{"formula": "CuPd3", "sg": "I4/mmm", "xc": "r²SCAN", "cell volume per atom [Å³ per atom]": 14.2}
{"formula": "KRhSe2", "sg": "R-3m", "xc": "r²SCAN", "cell volume per atom [Å³ per atom]": 22.9}
{"formula": "Nb4Mo", "sg": "I4/m", "case": "-1% (001) biaxial strain", "xc": "r²SCAN", "cell volume per atom [Å³ per atom]": 17.3}
{"formula": "Lu2N", "sg": "I41/amd", "xc": "r²SCAN", "cell volume per atom [Å³ per atom]": 18.6}
{"formula": "La2CrMoO8", "sg": "C2", "case": "under uniaxial strain of +1% in the [001] direction", "xc": "r²SCAN", "cell volume per atom [Å³ per atom]": 13.7}
{"formula": "Fe3Ge", "sg": "Pm-3m", "case": "+0.8% (001) biaxial strain", "expt.": "unstrained Fe3Ge (P63/mmc): volume 12.21 Å³/atom (diffraction)", "xc": "HSE", "cell volume per atom [Å³ per atom]": 12.9}
{"formula": "RbKS5", "sg": "Cm", "case": "under 1.5 GPa pressure", "xc": "GGA-PBEsol", "cell volume per atom [Å³ per atom]": 26.1}
{"formula": "zinc-blende HgSe", "sg": "F-43m", "case": "-0.5% uniaxial strain along [111]", "expt.": "unstrained HgSe (F-43m): volume 27.98 Å³/atom (diffraction)", "xc": "N12", "cell volume per atom [Å³ per atom]": 29.5}
{"formula": "ScAuOSe", "sg": "Cmme", "xc": "r²SCAN", "cell volume per atom [Å³ per atom]": 17.1}
{"formula": "CuIn3P2S2", "sg": "P-4m2", "xc": "DFT-LDA", "cell volume per atom [Å³ per atom]": 22.7}
{"formula": "ZrV3Ru4", "sg": "P4/mmm", "xc": "GGA-PBEsol", "cell volume per atom [Å³ per atom]": 14.1}
{"formula": "Al3P2As", "sg": "Imm2", "case": "-1.6% biaxial strain in the (001) plane", "xc": "r²SCAN", "cell volume per atom [Å³ per atom]": 20.9}